crystal  space group  system  measured  theory  result
CdBa2HgO4  #123  on the lattice of HgBa2CuO4  -  DFT-PBEsol  DOS within ~0.2 eV of E_F 0.256 states/eV per atom
rock-salt AlAs  Fm-3m  -  AlAs (F-43m): volume 22.67 Å³/atom (diffraction)  DFT-PBEsol  cell volume per atom 18.1 A^3/atom
RhCo  P3m1  -  -  DFT-PBEsol  formation energy per atom 0.08 eV atom⁻¹
LiC  Immm  -1.5% biaxial strain in the (100) plane  unstrained LiC (Immm): volume 11.99 Å³/atom (diffraction)  DFT (LDA)  cell volume per atom 10.7 A^3/atom